Computed values

In the lab, Bi2CuO4 (P4/ncc) shows a volume of 14.96 Å³/atom (75 K, diffraction). Bi2CuO4 [C2/c] was studied in r2SCAN, where its V/N equals 15.4 Å3/atom.

In experiments on RbAuCl4 (C2/c), the volume is 29.33 Å³/atom (diffraction). Within r2SCAN+rVV10, RbAuCl$_4$ [I4/mcm] is found to have a V/N of 30.3 Å3/atom.

Experimentally, Ni12P5 (I4/m) has a volume of 11.15 Å³/atom (diffraction). Within PBE, tetragonal Ni$_{12}$P$_5$ is found to have a V/N of 11.1 Å3/atom.

NaAu3Hf3O8 [R-3m] was studied in r2SCAN, where its V/N equals 15.1 Å3/atom.

Cs$_2$NaWBr$_6$ [Fm$\bar{3}$m] was studied in r2SCAN+U, where its V/N equals 33.8 Å3/atom.

NaLi2B2O4F [C2/c] was studied in r2SCAN, where its V/N equals 9.6 Å3/atom.

Within r2SCAN, Na$_5$InS$_4$ [Pmmn] is found to have a V/N of 25.6 Å3/atom.

Mn$_2$FeGe [F$\bar{4}$3m] was studied in r2SCAN, where its V/N equals 12.9 Å3/atom.

When CuGaI4 (I-4) is measured, the volume is 35.91 Å³/atom (diffraction). CuGaI4 [I-4] was studied in PBE, where its V/N equals 41.5 Å3/atom.

CsCuSe [P4/nmm] was studied in r2SCAN, where its V/N equals 27.4 Å3/atom.

GdHg3In4 [I4/mmm] was studied in r2SCAN, where its V/N equals 24.9 Å3/atom.

Within r2SCAN, Ru$_2$TaSb [I4/mmm] is found to have a V/N of 16.0 Å3/atom.

In the lab, RbLiS (P4/nmm) shows a volume of 23.67 Å³/atom (diffraction). RbLiS [P4/nmm] was studied in r2SCAN+rVV10, where its V/N equals 23.0 Å3/atom.

In the lab, KSb(BO3)2 (Cc) shows a volume of 12.15 Å³/atom (293 K, diffraction). KSb(BO$_3$)$_2$ [R$\bar{3}$] was studied in r2SCAN, where its V/N equals 12.6 Å3/atom.

In the lab, Ca2Rh5B4 (Fmmm) shows a volume of 13.54 Å³/atom (diffraction). Ca2Rh5B4 [Fmmm] was studied in r2SCAN, where its V/N equals 13.6 Å3/atom.

Within r2SCAN, Ba$_2$CeNbO$_6$ [C2/m] is found to have a V/N of 15.9 Å3/atom.

Within r2SCAN+rVV10, Mn(NH3)Te [P21/m] is found to have a V/N of 17.5 Å3/atom.

Within r2SCAN, intermetallic GdMgAl4 [F-43m] is found to have a V/N of 19.6 Å3/atom.

Within r2SCAN, La$_5$Co$_3$Te$_4$ [R$\bar{3}$m] is found to have a V/N of 29.8 Å3/atom.

Within r2SCAN, Li$_2$SiN$_2$ [I$\bar{4}$2d] is found to have a V/N of 9.0 Å3/atom.

Li$_5$CuS$_3$ [Cccm] was studied in r2SCAN, where its V/N equals 14.9 Å3/atom.

Within r2SCAN+rVV10, YV$_6$Sn$_6$ [P6/mmm] is found to have a V/N of 18.2 Å3/atom.

As measured, As2O3 (P21/c) has a volume of 15.30 Å³/atom (diffraction). As$_2$O$_3$ [Cc] (treated as non-magnetic) was studied in r2SCAN+rVV10, where its V/N equals 16.1 Å3/atom.

Ti$_6$InPb [Fm$\bar{3}$m] (treated as non-magnetic) was studied in r2SCAN, where its V/N equals 18.2 Å3/atom.